When TlHf3S6 (space group P-3m1, No. 164) is calculated with r2SCAN+rVV10, the formation energy is -1.63 eV/atom.
When Ca4CrV3O12 (space group I41/a) is calculated with r2SCAN+U, the magnetic moment is 0.25 μB/atom.
We ran DD-RSH-CAM with spin-orbit coupling on PtZrO4 (space group Cmmm) and found that its calculated band gap is 2.85 eV.
When NiGe3 (space group Im-3) is calculated with GGA-PBEsol, the formation energy is -0.03 eV/atom.
We ran r²SCAN on Sr5La19Bi3S29 (space group P1) and found that its energy above competing phases is 40 meV/atom.
We ran r²SCAN on ordered Na2AlTa0.625Nb0.375O5 (space group P1, No. 1) and found that its volume is 12.0 Å³/atom.
When the (01-11) facet of GeTe2 (space group P-3m1, No. 164) is calculated with GGA-PBEsol, the work function is 4.69 eV.
We ran r²SCAN on HfZr2Pd3Pt6 (space group P4/mmm, No. 123) and found that its density is 15.87 g/cm³, its energy above competing phases is 1 meV/atom and its states at Fermi level is 0.12 per eV per atom.
We ran r2SCAN+D4 on PtGa2V2Te7 (space group R3m, No. 160) and found that its largest atomic moment is 2.43 μB, its magnetisation is 0.00 T and its lead of parallel spins over the best other order is -101 meV per magnetic atom.
We ran r2SCAN+DMFT at 600 K with a fixed double counting on D019 Fe3Sn (space group P63/mmc) (double counting: fixed, bands: r2scan, kelvin: 600) and found that its resistivity's change with a tenth of the assumed scattering rate is 5 %, its paramagnet's power factor at 600 K by DMFT is 0.5 μW/(cm K²) and its paramagnet's electronic thermal conductivity at 600 K by DMFT is 10.1 W/(m K).
We ran r2SCAN+U on Sr7Mn4O15 (space group I4/mmm, No. 139) and found that its largest atomic moment is 2.53 μB and its lead of parallel spins over the best other order is -64 meV per magnetic atom.
We ran r2SCAN, at 300 K with vibrations on rock-salt CaO and found that its volume at 300 K with vibrations by r2SCAN is 13.98 Å³ per atom. In the lab, CaO (Fm-3m) shows a volume of 13.92 Å³/atom (298 K, diffraction).
We ran HSE on BiTaO4 (space group C2/c, No. 15) and found that its formation energy is -2.25 eV/atom.
When ordered Sr0.5Ca0.5In2SbAs (space group P2_1/m, No. 11) is calculated with HSE06+D3, the calculated least direct gap is 0.47 eV and the energy above competing phases is 18 meV/atom.
We ran r2SCAN+D4 on RhBi2 (space group P-1) and found that its bulk modulus is 47 GPa.
When La3Th2As5 (space group I4/mmm, No. 139) is calculated with r2SCAN+rVV10, the volume is 28.2 Å³/atom.